Q: What does GGA-PBEsol give for a neutral O vacancy (site 3 of 4) in MgZn3O4 in P3m1 (32-atom cell, from the pure elements)?
A: The formation energy E<sub>f</sub> is 5.32 eV.

Q: What does r²SCAN give for the Bi<sub>Ge</sub> defect (next to 2 Ge and 2 Si) in SiGe in Pmma (substituted fraction x = 1/16) (remark: doubtful: it includes the strain energy of another functional's geometry)?
A: The ΔE<sub>sub</sub> is 1.68 eV.

Q: What does SCAN give for Mg5Hg3 in P63/mcm?
A: The electronic density of states near the Fermi level (within about 0.4 eV) is 0.287 states/eV per atom.

In the lab, bulk CaCl2 (Pnnm) shows a band gap of 10.5 eV (single crystal, XPS and quantum yield).
Task: estimate the optB88-vdW result for the (001) surface plane of orthorhombic CaCl<sub>2</sub> in Pnnm (10.3 Å thin film).
Answer: calculated minimum direct band gap 5.104 eV

Q: What does r²SCAN give for Mg<sub>4</sub>SnGeSi<sub>2</sub>N<sub>8</sub> in P1?
A: The volumetric mass density is 4.072 g/cm³, the mean nearest-neighbour (NN) spacing is 1.864 angstrom, the lattice parameter a is 5.118 angstrom, the unit cell dimension b is 5.499 angstrom, the lattice constant c is 6.619 angstrom and the average nearest-neighbor distance around Ge (CN = 4) is 1.868 angstrom.

Task: estimate the PET-MAD-S 1.6+D3(BJ) (machine-learned potential) result for the (11-20) surface plane of CuPt-ordered InAlP<sub>2</sub> in R3m (4.0 Å thin film).
Answer: γ<sub>surf</sub> 0.79 J m⁻²

Q: What does GGA-PBEsol give for the (11-20) surface plane of HgZnSeTe in P3m1 (4.3 Å thin film)?
A: The γ<sub>surf</sub> is 0.20 J m⁻².

As measured, Ta2O5 (Amm2) has a band gap of 4.0 eV (powder, diffuse reflectance).
Task: estimate the PBE0@PBE result for Ta<sub>2</sub>O<sub>5</sub> in Pmmn.
Answer: calculated minimum direct band gap 5.359 eV

Q: What does GGA-PBE give for the (0001) surface plane of corundum-type Rh<sub>2</sub>O<sub>3</sub> (4.7 Å thin film)?
A: The γ<sub>surf</sub> is 1.15 J m⁻².

Task: estimate the GGA-PBEsol result for the neutral V<sub>Zn</sub> defect in ZnGeN<sub>2</sub> in R3m ((0001) biaxial strain ε = -0.8% (indexed on the ordered crystal's axes), 28 atoms per cell).
Answer: average nearest-neighbor outward relaxation at the defect site -0.012 angstrom and maximum host-atom displacement 0.075 angstrom

Q: What does revPBE give for PtNiSi2 in Pmn21?
A: The electronic density of states near the Fermi level (within about 0.2 eV) is 0.253 states/eV per atom.

Task: estimate the GGA-PBEsol result for the (100) surface of AlNO4 in P21 (3.9 Å film).
Answer: valence band maximum below the vacuum level 7.93 eV

Q: What does r²SCAN give for the (11-20) surface plane of TiTaAlC in P-3m1 (7.7 Å thin film)?
A: The E<sub>vac</sub> − E<sub>F</sub> is 3.52 eV.

Q: What does r²SCAN give for the Si<sub>Ga</sub> defect (site 2 of 2) in InGa<sub>2</sub>Al<sub>3</sub>P<sub>6</sub> in Cm (substituted fraction x = 1/6)?
A: The calculated max. energy gap near E<sub>F</sub> is 1.619 eV and the calculated E<sub>LUMO</sub> − E<sub>HOMO</sub> is 0.000 eV.

Experiment gives CdSe (hexagonal, P63mc) an electron affinity of 4.95 eV.
Q: What does GGA-PBEsol give for the (110) surface of zinc-blende CdSe in F-43m (17.2 Å film)?
A: The E<sub>vac</sub> − E<sub>CBM</sub> is 4.71 eV.

Experiment gives AgCl (Fm-3m) an ionisation energy of 6 eV (photoemission threshold).
Task: estimate the WC result for the (001) surface plane of rock-salt AgCl (5.4 Å thin film).
Answer: valence band maximum below the vacuum level 5.73 eV

Q: What does GGA-PBE give for the (110) surface of TiNbSi4 in F222 (6.3 Å film)?
A: The electronic density of states near the Fermi level (within about 0.2 eV) is 0.629 states/eV per atom.

Task: estimate the HSE06@PBE result for a two-dimensional structure of BaPbSn<sub>2</sub>F<sub>8</sub> in C2/m (1 layer thick).
Answer: E<sub>vac</sub> − E<sub>CBM</sub> 1.42 eV

Q: What does r2SCAN+rVV10 give for a two-dimensional structure of BiScSTe<sub>2</sub> in R3m (1 layer thick)?
A: The m<sub>h</sub>* (harmonic average over directions) is 0.536 mₑ.

Task: estimate the GGA-PBEsol result for the (010) surface plane of PtNiGe in Pmmn (11.0 Å thin film).
Answer: E<sub>vac</sub> − E<sub>F</sub> 5.01 eV

Task: estimate the WC result for BaTaO3 in Pm-3m.
Answer: atomic volume 13.6 Å³/atom

Q: What does SCAN give for a sheet of Sb2S3?
A: The E<sub>vac</sub> − E<sub>CBM</sub> is 4.27 eV.

Q: What does GGA-PBEsol give for the (100) surface of SnHfO4 in Cmmm (10.2 Å film)?
A: The γ<sub>surf</sub> is 1.13 J m⁻².

Q: What does r²SCAN give for a (110)-oriented slab of InSb (approx. thickness 9 Å, N instead of the outermost Sb)?
A: The calculated bandgap is 0.00 eV.